Computed values

Q: What does HSE03 give for ordered Sc0.5Al0.5N (space group P4/nmm) (biaxial ε_∥ = +1.6%, (001) plane)?
A: The computed band gap is 1.06 eV.

Task: estimate the DFT (LDA) result for Au2HfSn (space group Fm-3m) (remark: without LO-TO splitting).
Answer: highest zone-center phonon 114 cm⁻¹

Q: What does DFT-PBEsol give for stishovite (O2Si) (space group P4_2/mnm)?
A: The lattice constant a is 4.197 Å, the lattice constant c is 2.679 Å, the density is 4.228 g/cm³, the mean distance to the nearest neighbour is 1.766 Å and the mean distance from Si to its 6 nearest neighbours is 1.783 Å.
Measurements on O2Si (P42/mnm) find a = 4.181, c = 2.666 Å (stishovite) and a density of 4.28 g/cm³ (stishovite, calculated from X-ray cell).

Q: What does DFT-PBEsol give for B2 AlNi (pressure: 7.5 GPa) (remark: without LO-TO splitting)?
A: The highest zone-center phonon is 328 cm⁻¹.

Task: estimate the PET-MAD-S 1.6 (machine-learned potential) result for NbSiTi (space group P3m1).
Answer: volume 17.3 Å³ per atom

Q: What does DFT-PBEsol give for sphalerite (SZn) (pressure: 3 GPa)?
A: The lattice constant a is 5.290 Å, the density is 4.372 g/cm³, the mean distance to the nearest neighbour is 2.291 Å, the shortest distance from Zn to its first shell of neighbours is 2.291 Å, the longest distance from Zn to its first shell of neighbours is 2.291 Å and the change in volume is -3.382 %.
In experiments on SZn (sphalerite, F-43m) at ambient pressure, the density is 4.102 g/cm³ (293 K). In experiments on SZn (zincblende, F-43m) at ambient pressure, a = 5.406 Å.

Q: What does DFT-PBEsol give for hcp Mg (space group P63/mmc)?
A: The density of states within about 0.2 eV of the Fermi level is 0.428 states/eV per atom, the Drude plasma energy (mean over directions) is 7.753 eV, the Drude plasma energy (in the basal plane) is 7.577 eV, the Drude plasma energy (along c) is 8.094 eV, the resistivity times mean free path, ρλ (mean over directions) is 9.432 10⁻¹⁶ Ω m² and the resistivity times mean free path, ρλ (in the basal plane) is 9.698 10⁻¹⁶ Ω m².

Task: estimate the DFT (LDA) result for galena (PbS) (geometry optimized from Pmmn).
Answer: bulk modulus 67 GPa
In experiments on it, the bulk modulus is 52.88 GPa (galena, 298 K).

Task: estimate the DFT-r2SCAN result for CHfZr (space group R3m).
Answer: phonon-limited resistivity at 300 K 30.1 μΩ cm

Task: estimate the DFT-PBEsol result for B2NP (space group P3m1) (+0.8% uniaxial deformation along [1-100]).
Answer: lattice constant a 2.892 Å, lattice constant c 4.850 Å, density 3.163 g/cm³, mean distance to the nearest neighbour 1.689 Å, shortest distance from P to its first shell of neighbours 1.846 Å and longest distance from P to its first shell of neighbours 1.973 Å

Task: estimate the DFT-PBEsol result for N2ScY (space group R3m) (remark: without LO-TO splitting).
Answer: highest zone-center phonon 594 cm⁻¹

Task: estimate the DFT-r2SCAN result for Al (space group Fm-3m).
Answer: volume 15.9 Å³ per atom
In experiments on it, the volume is 16.60 Å³/atom (diffraction).

Task: estimate the GW (G₀W₀@PBE) result for HfPbPd (space group F-43m).
Answer: computed smallest direct gap 1.184 eV

Q: What does PET-OMat-S (machine-learned potential) give for NaCl-type SeSr?
A: The mean lattice thermal conductivity at 300 K is 12.09 W/(m K) and the mean lattice thermal conductivity at 300 K with a single isotope of each element is 12.80 W/(m K).

Q: What does DFT-PBE give for AlBN2 (space group P-4m2)?
A: The electron effective mass is 0.41 electron masses.

Q: What does DFT-PBEsol give for BInN2 (space group P-4m2) (biaxial ε_∥ = -3%, (001) plane) (remark: doubtful)?
A: The static dielectric constant is 17.0.

Q: What does PET-OMAD-S (machine-learned potential) give for antiperovskite Ca3GeN?
A: The bulk modulus is 58 GPa.

Q: What does DFT (LDA) give for AlCTi2 MAX phase (space group P6_3/mmc) (pressure: 15 GPa)?
A: The volume is 12.2 Å³ per atom.

Task: estimate the DFT (LDA) result for ScSe (space group Fm-3m) (on the lattice of YSe).
Answer: density of states within about 0.2 eV of the Fermi level 0.719 states/eV per atom and mean Fermi velocity 5.799 10⁵ m/s

Task: estimate the DFT-PBEsol result for HfPtSi (space group F-43m).
Answer: lattice constant a 6.049 Å, density 12.05 g/cm³ and mean distance to the nearest neighbour 2.619 Å

Q: What does DFT-PBEsol give for Sn2GeSi (space group P-4m2) (+3% uniaxial strain along [001], other dimensions held)?
A: The energy relative to the unstrained cell is 6.682 meV/atom.

Q: What does DFT-PBEsol give for tetragonal C2La (space group I4/mmm) (pressure: 12 GPa)?
A: The change in volume is -9.322 %.

Q: What does DFT-PBE give for MAX-phase CGaTi2?
A: The density of states within about 0.2 eV of the Fermi level is 0.328 states/eV per atom.

Q: What does BLYP give for CaP2Zn2 (space group P-3m1) (-3% uniaxial deformation along [0001])?
A: The electron effective mass is 0.21 electron masses.